We ran LDA on CuAu-ordered Ga2PAs and found that its computed VBM–CBM gap is 0.90 eV. Measurements on Ga2PAs (alloy, F-43m) find a band gap of 2.0 eV (300 K). We ran r2SCANh on HgSrO2 in R-3m and found that its computed VBM–CBM gap is 3.71 eV. When ZnMgO2 in P-6m2 (uniaxial strain ε = +1% along [1-100]) is calculated with HSE06@PBE, the computed VBM–CBM gap is 2.99 eV. In experiments on Mg0.5Zn0.5O (alloy), the band gap is 4.5 eV (film, metastable solid solution). We ran HSE06 on zinc-blende CdS in F-43m (external pressure of 6 GPa) and found that its computed VBM–CBM gap is 2.06 eV. When CdS (F-43m) at ambient pressure is measured, the band gap is 2.5 eV. We ran GW (G₀W₀@PBE) on AlIn2Sb3 in P3m1 and found that its computed VBM–CBM gap is 0.69 eV. When C11b Ni2Ta (uniaxial strain ε = -1% along [110]) is calculated with PBEsol, the computed VBM–CBM gap is 0.00 eV. When fluorite-type Ga2Au (+2.4% uniaxial deformation along [001], cell otherwise fixed) is calculated with PBEsol, the computed VBM–CBM gap is 0.00 eV. Experiment gives unstrained Ga2Au (CaF2 type, Fm-3m) a band gap of 0 eV (a metal, no gap). When InP (-1% (111) biaxial strain) is calculated with HSE06@PBE, the computed VBM–CBM gap is 1.37 eV. When unstrained InP (zincblende, F-43m) is measured, the band gap is 1.34 eV (300 K, direct). When PtS in P42/mmc (-3% (001) biaxial strain) is calculated with HSE06, the computed VBM–CBM gap is 1.43 eV. When unstrained PtS (P42/mmc) is measured, the optical gap is 1.4 eV (at an unstated temperature, by diffuse reflectance). When rock-salt NaF in Fm-3m is calculated with HSE06, the computed VBM–CBM gap is 8.50 eV. As measured, NaF (Fm-3m) has a band gap of 11.5 eV. When KI in Fm-3m is calculated with PBE0@PBE, the computed VBM–CBM gap is 5.71 eV. As measured, it has an optical gap of 5.8 eV (lowest absorption peak). We ran GW (G₀W₀@PBE) on Mg2CaAs2 in P-3m1 (+1.5% (0001) biaxial strain, out-of-plane dimension fixed) and found that its computed VBM–CBM gap is 1.92 eV. When wurtzite BeO (external pressure of 10 GPa) is calculated with HSE03, the computed VBM–CBM gap is 9.73 eV. Experimentally, BeO (P63mc) at ambient pressure has a band gap of 10.6 eV. We ran HSE06@PBE on TlI in Cmcm and found that its computed VBM–CBM gap is 2.65 eV. Experimentally, it has a band gap of 2.79 eV. We ran PBE on GaAs (+1.5% (001) biaxial strain) and found that its computed VBM–CBM gap is 0.00 eV. As measured, unstrained GaAs (cubic, F-43m) has a band gap of 1.4 eV (298 K). When orthorhombic SiS2 (+2.4% (100) biaxial strain, out-of-plane dimension fixed) is calculated with HSE06@PBE, the computed VBM–CBM gap is 3.77 eV.